DFT results

formula & symmetry & case & theory & remark & result & lab value \\
\hline
WN & P6₃mc & - & PET-MAD-S 1.6 (machine-learned potential) & - & bulk modulus 262 GPa & WN (P-6m2): bulk modulus = 342 GPa (powder, hydrostatic volume compression) \\
GaAlNBi & Pmm2 & - & DFT-PBE & - & bulk modulus 66 GPa & - \\
Ga₄Cr & Im3̄m & - & PET-OMat-S (machine-learned potential) & - & energy of formation -0.13 eV/atom & - \\
Au₃CuSn₄ & P3̄m1 & +2% (0001) biaxial strain, out-of-plane dimension fixed & PW91 & - & density of states at the Fermi level 0.363 states/eV per atom & - \\
In₄YN₅ & I4/m & +1.5% (001) biaxial strain & DFT (r2SCAN) & - & hole mass (harmonic mean over directions) 0.559 m_e; energy relative to the unstrained cell 5.241 meV/atom; mean in-plane stress, positive in tension 4.351 GPa & - \\
hcp Zn & - & - & DFT-PBEsol & - & volume 14.3 Å³/atom & volume = 15.21 Å³/atom (diffraction) \\
Nb₂LiKO₆ & R3 & - & DFT-PBE & doubtful & hole mass (harmonic mean over directions) 2.280 m_e & - \\
VInC₂ & R3m & - & PET-MAD-S 1.6 (machine-learned potential) & - & lowest optical phonon at the zone centre (negative if imaginary) 122.9 cm⁻¹ & - \\
Hf2NbO6 & P-3m1 & -1.2% uniaxial strain along [0001] & DFT-PBE & - & volume 10.7 Å³/atom & - \\
ZrMgN₂ & Ima2 & - & DFT-PBE & - & mean electron mass 0.48 m_e & - \\
TiGe2O6 & C222 & on the lattice of SnGe2O6 & DFT (LDA) & - & mean distance to the nearest neighbour 1.747 Å; mean distance from the Ti site to its 4 nearest neighbours 1.799 Å & - \\
VSe₂ & P3̄m1 & - & HSEsol & - & largest spin moment on one atom 1.333 μB & - \\
Cu₅YBa₂S₆ & C2/m & -1.5% (100) biaxial strain & DFT-PBE & - & mean electron mass 0.57 m_e & - \\
Fe₂MnBGe & I4/mcm & - & DFT-PBE & - & lattice constant a 5.243 Å; lattice constant c 8.359 Å & - \\
Ni6GeSi2 & P-62m & - & DFT (LDA) & - & density of states within about 0.2 eV of the Fermi level 0.358 states/eV per atom & - \\
Al₂BiLaO₆ & R32 & +3% (0001) biaxial strain & DFT-PBEsol & - & volume 11.3 Å³/atom & - \\
Si₅Sn & R32 & - & PW91 & - & energy of formation 0.48 eV/atom & - \\
Ti₃N₂O₃ & Cmc2₁ & +1.6% (001) biaxial strain & SCAN & doubtful & mean electron mass 1.66 m_e & - \\
Cu₇AgO₄ & R3̄m & - & HSE06+D3(BJ) & - & calculated band gap 1.94 eV & - \\
AgNaGeO₃ & Pmm2 & - & MACE-MPA-0 (machine-learned potential) & - & bulk modulus 56 GPa & - \\
FeBr₂ & P3̄m1 & using the FeCl₂ cell parameters & r2SCAN+rVV10 & - & net moment 1.33 μB/atom & - \\
AlScYN₃ & P3m1 & +1% (0001) biaxial strain & WC & - & calculated smallest direct gap 1.445 eV & - \\
Ti4CN3 & Cmmm & -1% biaxial strain in the (100) plane & DFT-PBE & - & longest distance from C to its first shell of neighbours 2.118 Å; strain normal to the (100) plane 0.570 % & - \\
Al₄Mo₆Nb₅Ta & C2 & - & DFT (r2SCAN) & - & lattice constant a 7.146 Å; lattice constant b 7.163 Å; lattice constant c 10.15 Å; density 8.500 g/cm³; mean distance to the nearest neighbour 2.597 Å; β of the conventional cell 90.30 ° & - \\